| Compound | Space group | System | Theory | Average volume per atom [Å³/atom] | experiment |
|---|---|---|---|---|---|
| Ac₃N₂ | Fddd, #70 | - | r²SCAN+D4 | 25.2 | - |
| Ta₅P₆ | P6₃/mcm, #193 | without spin polarization | r²SCAN | 16.8 | - |
| RbCu₄Se₃ | P4/mmm, #123 | - | r²SCAN+rVV10 | 19.7 | - |
| Ba3MgSn3 | C2/m | - | r²SCAN+rVV10 | 36.1 | - |
| HfTi₃C₄ | C2/m, #12 | - | r²SCAN | 10.8 | - |
| LaTiTaO6 | Pna21 | - | r²SCAN | 12.6 | - |
| Ni₃IrSi₂ | Pmc2₁, #26 | - | r²SCAN | 11.6 | - |
| In₃₂B | Pm3̄m, #221 | without spin polarization | r²SCAN | 25.8 | - |
| chalcopyrite LiGaTe₂ | - | - | HSE06+D3 | 27.9 | - |
| LaY15Pt16P16 | Fmm2 | - | r²SCAN | 19.2 | - |
| rhombohedral Sb₂Te₃ | R3̄m, #166 | - | r²SCAN+D4 | 33.1 | volume 31.24 Å³/atom (diffraction) |
| InAl2Sb3 | Cc | - | r²SCAN+rVV10 | 30.8 | - |
| Na₂Te₄O₉ | P1̄, #2 | - | HSE06 | 16.3 | Na2Te4O9 (Pccn): volume 15.48 Å³/atom (298 K, diffraction) |
| TiZnAl₂ | P4/mmm, #123 | - | r²SCAN | 15.0 | - |
| wurtzite BeO | P6₃mc, #186 | - | HSE06 | 6.8 | volume 6.90 Å³/atom (diffraction) |
| PbVO(P₂O₇) | P2₁2₁2₁, #19 | - | r²SCAN+U | 12.8 | - |
| PbTi₇O₁₆ | P1, #1 | - | r²SCANh | 11.1 | - |
| ScCoAl | Cmcm, #63 | - | r²SCAN | 15.5 | - |
| Dy₃ZrN₄ | Cmmm, #65 | - | r²SCAN+rVV10 | 13.7 | - |
| monoclinic WO₂ | - | - | r²SCAN | 11.1 | volume 11.09 Å³/atom (diffraction) |
| Y₂SbSe | Pmmn, #59 | - | r²SCAN+rVV10 | 26.6 | - |
| Ca₂CuZn₂As₃ | P6₃/mmc, #194 | - | r²SCAN | 20.4 | - |
| Ti₂Te | Pnma, #62 | without spin polarization | r²SCAN | 19.1 | - |
| Ba₄CeMn₃O₁₂ | R3̄m, #166 | - | r²SCAN+U | 14.0 | volume 13.88 Å³/atom (diffraction) |
| Mg3HgTe4 | I-42m | - | r²SCAN | 34.2 | - |
| La₃Mg₄Rh₄ | Immm, #71 | - | r²SCAN | 21.6 | - |
| CaMn₂F₆ | I4/mmm, #139 | - | r²SCAN+U | 12.2 | - |
| MgGa₂SiN₄ | Pmn2₁, #31 | - | r²SCAN+rVV10 | 10.9 | - |
| LaCuOSe | P4/nmm | - | HSE06 | 18.2 | volume 18.19 Å³/atom (diffraction) |
| Ba8Ca7CdMo8F56 | P1 | - | r²SCAN+U | 15.1 | - |
| Ba₃Ga₃NbSi₂O₁₄ | P321, #150 | - | HSE06 | 14.3 | - |
| Mn₃Nb₆O₁₁ | P3̄m1, #164 | - | HSE06 | 12.1 | - |